ordered Cd0.375Zn0.625O (No. 6)
functional: PBE
average volume per atom: 13.9 A^3/atom

wurtzite InAs
functional: PET-MAD-S 1.6 (machine-learned potential)
remark: without LO-TO splitting
highest optical phonon frequency at Γ: 210 cm^-1
expt.: InAs (P63mc): highest zone-centre phonon = 217.2 cm⁻¹ (nanostructure, 78 K, Raman scattering)

ordered In0.75Ga0.25P (No. 215)
functional: PBE
minimum optical phonon frequency ω_min at the Γ point (imaginary modes negative): 65.94 cm^-1

NbS2, ultrathin sheet, in the NbSe2 lattice
functional: AM05
electron work function: 6.18 eV

TiNb2MoCo8 (P-4m2)
functional: PBE
average volume per atom: 12.5 A^3/atom

InB5AsSb5 (No. 8)
functional: PET-OMAD-S (machine-learned potential)
E_form: 0.39 eV atom⁻¹

ordered Ge0.5Si0.5O2 (No. 5), P = 6 GPa
functional: PBEsol
average volume per atom: 12.9 A^3/atom

ordered In0.25Ga0.25Al0.5As0.25Sb0.75 (No. 6), uniaxial strain ε = +2% along [010]
functional: PBEsol
average volume per atom: 28.9 A^3/atom

BaPb2Sn3O9 (No. 123), uniaxial strain ε = +1.5% along [110]
functional: PBEsol
strain energy per atom: 1.953 meV per atom
σ_uniaxial (tensile > 0): 3.250 GPa

TiGeSi2N4O2 (P1)
functional: PET-OMAD-S (machine-learned potential)
average volume per atom: 13.5 A^3/atom

ordered Sn0.25Ge0.25Si0.5O2 (No. 10)
functional: HSE06@PBE
calculated VBM–CBM gap: 4.02 eV

SrSnBr4 (No. 129), P = 1 GPa
functional: optB88-vdW
electron band mass: 0.50 m_e

Sn2GeSeTe2 (No. 156)
functional: PET-OMat-S (machine-learned potential)
E_form: -0.26 eV atom⁻¹

CsCl-type IrAl
functional: PBE
incompressibility: 231 GPa

WO3 (Pm-3m), -1.6% biaxial strain in the (111) plane
functional: PBEsol
strain energy per atom: 7.220 meV per atom
average in-plane stress (tensile positive): -4.886 GPa

GdTl9S6 (No. 87)
functional: PBE+U
average volume per atom: 29.9 A^3/atom

ordered Mg0.25Zn0.75O (No. 156), (0001) plane strained biaxially by -0.5%
functional: PBE
strain energy per atom: 0.441 meV per atom
average in-plane stress (tensile positive): -1.031 GPa

NbMoN2 (No. 164), P = 15 GPa
functional: PET-OMAD-S (machine-learned potential)
average volume per atom: 9.8 A^3/atom

Mn3ZnCr8O16 (No. 21)
functional: r2SCAN
total magnetic moment per atom: 0.18 μ_B/atom

RuNbO4 (No. 65), uniaxial strain ε = +0.8% along [100]
functional: HSEsol
calculated VBM–CBM gap: 0.00 eV

InGa2AlO6 (Cm), -3% uniaxial strain along [100], other dimensions held
functional: SevenNet-l3i5 (machine-learned potential)
strain energy per atom: 6.406 meV per atom
σ_uniaxial (tensile > 0): -6.050 GPa

Nb2O5 (Pmmn), +1.5% biaxial strain in the (010) plane
functional: SevenNet-0+D3(BJ) (machine-learned potential)
strain energy per atom: 3.815 meV per atom
average in-plane stress (tensile positive): 2.715 GPa

Mn3Ge (No. 223), uniaxial strain ε = +2% along [001]
functional: PBEsol
average volume per atom: 11.3 A^3/atom

wurtzite ZnTe (No. 186), (0001) plane strained biaxially by +0.5%
functional: Stillinger-Weber (force field)
strain energy per atom: 0.379 meV per atom
average in-plane stress (tensile positive): 0.431 GPa

t-HfO2, uniaxial strain ε = -1.6% along [100]
functional: r2SCAN
unit-cell edge length c: 5.212 Å
density: 10.55 g/cm3
nearest-neighbor distance averaged over all atoms: 2.052 Å
shortest O–X distance (X in the first shell): 2.044 Å
longest center-to-vertex distance in the O coordination polyhedron: 2.068 Å
mean transverse strain ε_trans: 0.586 %
expt.: unstrained HfO2 (tetragonal, P42/nmc): density = 10 g/cm³

ordered In0.5Ga0.5S0.5Se0.5 (No. 6), uniaxial strain ε = +1.5% along [100]
functional: SevenNet-l3i5+D3(BJ) (machine-learned potential)
average volume per atom: 25.8 A^3/atom

Ag2HfMoF12 (No. 65), P = 1.5 GPa
functional: rev-vdW-DF2
remark: doubtful
average volume per atom: 14.5 A^3/atom

Pd6GeSi2 (No. 189), uniaxial strain ε = +1% along [11-20]
functional: r2SCAN
mean transverse strain ε_trans: -0.451 %

cubic perovskite KCdF3, P = 12 GPa
functional: PBE0@PBE
calculated VBM–CBM gap: 5.86 eV

K2TaNbO6 (P4/mmm)
functional: HSE03
calculated VBM–CBM gap: 2.59 eV
expt.: KTa0.5Nb0.5O3 (alloy): band gap = 3.6 eV

ordered InTe0.5Se0.25S0.25 (No. 8)
functional: SCAN
calculated VBM–CBM gap: 0.55 eV

V6BiN2 (No. 149)
functional: PW91
average volume per atom: 14.0 A^3/atom